{"compound": "Bi₂SO₆", "space_group": "C2/c", "system": "substitutional vanadium on the S site, substitution level 1/4", "method": "DFT (PBEsol)", "calculated largest spacing between adjacent energy levels near the Fermi level [eV]": 2.470, "calculated HOMO-LUMO energy gap ΔE_HL [eV]": 0.000}
{"compound": "α-AgAlO₂", "system": "Zn_Ag defect, substitution level 1/7", "experiment": "undoped AgAlO2 (3-layer polytype, R-3m): band gap 3.2 eV (powder, diffuse reflectance)", "method": "DFT (PBEsol)", "calculated largest spacing between adjacent energy levels near the Fermi level [eV]": 0.949, "calculated HOMO-LUMO energy gap ΔE_HL [eV]": 0.000}
{"compound": "Al₆AsSb₅", "space_group": "Cm", "method": "hybrid DFT (HSE06)", "calculated largest spacing between adjacent energy levels near the Fermi level [eV]": 1.569, "calculated HOMO-LUMO energy gap ΔE_HL [eV]": 1.569}
{"compound": "Pt3SeS5", "system": "Al substituting for Pt (next to 6 S) in a sheet, 1 in 9", "method": "HISS", "calculated largest spacing between adjacent energy levels near the Fermi level [eV]": 1.851, "calculated HOMO-LUMO energy gap ΔE_HL [eV]": 0.835, "net spin magnetic moment per cell [Bohr magnetons]": 1, "max. atomic spin moment m_s [Bohr magnetons]": 0.452}
{"compound": "Fr₂AsCl₅", "space_group": "I4mm", "method": "N12", "calculated largest spacing between adjacent energy levels near the Fermi level [eV]": 3.360, "calculated HOMO-LUMO energy gap ΔE_HL [eV]": 3.360}
{"compound": "wurtz-kesterite Li₂ZnSnS₄", "system": "Pb_Li defect (site 1 of 2), substitution level 1/8", "experiment": "undoped Li2ZnSnS4 (Pc): band gap 2.87 eV (powder, diffuse reflectance)", "method": "hybrid DFT (HSE06)", "calculated largest spacing between adjacent energy levels near the Fermi level [eV]": 1.580, "calculated HOMO-LUMO energy gap ΔE_HL [eV]": 0.704, "net spin magnetic moment per cell [Bohr magnetons]": 1, "max. atomic spin moment m_s [Bohr magnetons]": 0.185}
{"compound": "K₄GaBr₅", "space_group": "I4", "system": "Va_Br× defect (6-fold site), 30 atoms per supercell", "method": "SCAN+rVV10", "calculated largest spacing between adjacent energy levels near the Fermi level [eV]": 2.609, "calculated HOMO-LUMO energy gap ΔE_HL [eV]": 1.012}
{"compound": "Cd₄HgSeTe₄", "space_group": "P1", "system": "Cu_Cd defect (site 4 of 4), substitution level 1/12", "method": "hybrid DFT (HSE06)", "calculated largest spacing between adjacent energy levels near the Fermi level [eV]": 0.845, "calculated HOMO-LUMO energy gap ΔE_HL [eV]": 0.000}
{"compound": "Sn₃O₄", "space_group": "P2₁/c", "experiment": "Sn3O4 (P21/c): band gap 2.46 eV (powder, nanostructure, UV-vis diffuse reflectance)", "method": "rVV10", "calculated largest spacing between adjacent energy levels near the Fermi level [eV]": 2.074, "calculated HOMO-LUMO energy gap ΔE_HL [eV]": 2.074}
{"compound": "CaMg₃O₄", "space_group": "Pmmm", "system": "Va_O× defect (site 2 of 3), 32 atoms per supercell", "method": "BEEF-vdW", "calculated largest spacing between adjacent energy levels near the Fermi level [eV]": 2.644, "calculated HOMO-LUMO energy gap ΔE_HL [eV]": 2.644}
{"compound": "gamma-GaSe", "system": "Zr_Ga defect (site 1 of 2), substitution level 1/14", "experiment": "undoped GaSe (R3m): band gap 2.01 eV (295 K, photoluminescence peak)", "method": "DD-r2SCANH", "remark": "doubtful: the run may have ended in a false, metastable or unconverged electronic or spin state", "calculated largest spacing between adjacent energy levels near the Fermi level [eV]": 1.166, "calculated HOMO-LUMO energy gap ΔE_HL [eV]": 0.000}
{"compound": "chalcopyrite ZnSiAs₂", "system": "Ir_Si defect, substitution level 1/8", "experiment": "undoped ZnSiAs2 (chalcopyrite, I-42d): band gap 1.7 eV (300 K, direct)", "method": "hybrid DFT (HSE06)", "remark": "doubtful", "calculated largest spacing between adjacent energy levels near the Fermi level [eV]": 0.421, "net spin magnetic moment per cell [Bohr magnetons]": 1, "max. atomic spin moment m_s [Bohr magnetons]": 0.468}
{"compound": "Cu₄Ga₃AlO₈", "space_group": "P2/m", "system": "In_Ga defect (site 2 of 3), substitution level 1/6", "method": "hybrid DFT (HSE06)", "calculated largest spacing between adjacent energy levels near the Fermi level [eV]": 2.549, "calculated HOMO-LUMO energy gap ΔE_HL [eV]": 2.549}
{"compound": "BeCu2I4", "space_group": "I-42m", "method": "SOGGA", "calculated largest spacing between adjacent energy levels near the Fermi level [eV]": 2.134, "calculated HOMO-LUMO energy gap ΔE_HL [eV]": 2.134}
{"compound": "MgCd₂Zn₃Te₆", "space_group": "Pmm2", "method": "hybrid DFT (HSE06)", "calculated largest spacing between adjacent energy levels near the Fermi level [eV]": 1.968, "calculated HOMO-LUMO energy gap ΔE_HL [eV]": 1.968}
{"compound": "4H-SnS₂", "experiment": "band gap 2.22 eV (4-layer polytype, optical absorption)", "method": "DFT (LDA)", "calculated largest spacing between adjacent energy levels near the Fermi level [eV]": 1.093, "calculated HOMO-LUMO energy gap ΔE_HL [eV]": 1.093}